compound; space group; method; remark; volume [Å³/atom]; expt.
LaPtSiGe; Amm2; PBEsol; -; 20; -
MgP2; Pna21; HSE06; -; 23; -
Li4CaSb2; R-3m; PBEsol; -; 21; -
Cr3Pd2; I4/mmm; MACE-MPA-0 (machine-learned potential); doubtful: it relaxed to a cell whose proportions differ from the given one's by over 8%; 14; -
Ti6In2Se; Fm-3m; PBEsol; -; 18; -
CsTiO6I; P312; PBEsol; -; 17; -
Al4GaN3As2; P1; PBEsol; -; 14; -
Mn3P; Cmcm; r²SCAN; not the ground state; 13; Mn3P (I-4): volume 12.13 Å³/atom (diffraction)
MgIn3Sn2; Cmmm; PBEsol; -; 25; -
ordered AlAs0.5Sb0.5; Pmc21; r²SCAN; -; 26; -
VIrCoAl; F-43m; SevenNet-0 (machine-learned potential); -; 13; -
Al8AsP3Sb4; R-3m; PET-MAD-S 1.6 (machine-learned potential); -; 20; -